Simulation summary

SrCa2Te3 [P-3m1, no. 164] by optB88-vdW -> hole effective mass mh* harmonically averaged over directions 0.328 mₑ
TiSi2C3 [P3m1], at 5 GPa by r2SCAN -> volume 11.0 Å3/atom
ScGaZnO4 [R3m] by r2SCAN -> calculated VBM–CBM gap 2.94 eV
SnPtS4 [P-3m1, no. 164], +4.5% strain applied along the [1-100] axis by r2SCAN+D3(BJ) -> cell parameter a 3.712 angstrom, unit-cell edge length c 10.88 angstrom, density 5.814 g/cc, mean distance to the closest neighbouring atom 2.476 angstrom, shortest Pt–neighbor distance in the first coordination shell 2.403 angstrom, longest Pt–neighbour distance in the first coordination sphere 2.441 angstrom
Ru3ZrSi2 [P-3m1, no. 164] by LDA -> formation enthalpy -0.72 eV/atom
LaAl4 [I4/mmm, no. 139] by LDA -> volume 20.3 Å3/atom
ScGe [Pnma, no. 62] by PBEsol -> resistivity ρ at 300 K 20.8 μΩ-cm
Mg3Zn4O7 [R3m, no. 160], biaxial ε∥ = +1%, (0001) plane by PBEsol -> volume 12.0 Å3/atom
L21 ZrPd2In by HSE06 (remark: doubtful: it includes the strain energy of another functional's geometry) -> formation enthalpy -0.88 eV/atom
Ba8Zn3Cd [C2/m, no. 12] by PET-MAD-S 1.6 (machine-learned potential) -> volume 43.9 Å3/atom
InTe [Fm-3m, no. 225], +2.4% biaxial (111) strain at constant perpendicular cell length by PBEsol (remark: without LO-TO splitting) -> top zone-centre optical mode 77 cm⁻¹
MgCu5 [Cmmm, no. 65] by EAM (force field) (remark: doubtful: it relaxed to a cell whose proportions differ from the given one's by over 8%) -> volume 14.0 Å3/atom
Ba4Sn2SeS7 [P1] by PBEsol (remark: doubtful: the cells may differ in a second way, such as a distortion that only some of them made, so their differences needn't come from the stated change) -> static dielectric constant κ 13.4
CsTaN2 [Fd-3m], on the lattice of CsVN2 by LDA -> lowest zone-centre optic mode frequency (negative when imaginary) -369.9 cm⁻¹
MgAu2ZnSn [P3m1], on the lattice of MgAu2ZnAl by r2SCAN (remark: without LO-TO splitting) -> top zone-centre optical mode 305 cm⁻¹
Na2PbCdCl6 [R3, no. 146] by OFR2 -> hole effective mass mh* harmonically averaged over directions 1.885 mₑ
Ca4Cu [Pm-3m, no. 221] by r2SCAN -> density of electronic states g(E) within roughly 0.2 eV on either side of the Fermi level 0.893 states/eV per atom, unscreened plasma energy averaged over polarisation directions 3.752 eV, direction-averaged ρλ 18.54 10⁻¹⁶ Ω m²
Sc3Ru2Pt [Cmmm, no. 65] by PET-OMat-S (machine-learned potential) -> lowest zone-centre optic mode frequency (negative when imaginary) 98.10 cm⁻¹
BaSrSbI [R3m, no. 160] by optB88-vdW -> calculated smallest direct gap 1.397 eV
delafossite AgAlO2 [R-3m, no. 166], biaxial ε∥ = +1.5%, (10-10) plane by PBEsol -> volume 11.2 Å3/atom; vs lab value: unstrained AgAlO2 (P63/mmc): volume = 11.09 Å³/atom (diffraction)
K2NaTiOF5 [I4mm] by r2SCAN -> volume 14.3 Å3/atom
HfTi2S6 [P-31m, no. 162] by r2SCAN (remark: doubtful: it includes the strain energy of another functional's geometry) -> formation enthalpy -1.61 eV/atom
InAlGa2TeSe3 [Cm, no. 8] by LDA -> volume 26.1 Å3/atom
Fe2RuCd3 [P4/mmm, no. 123] by HSE06 -> net spin moment 1.14 Bohr magnetons per atom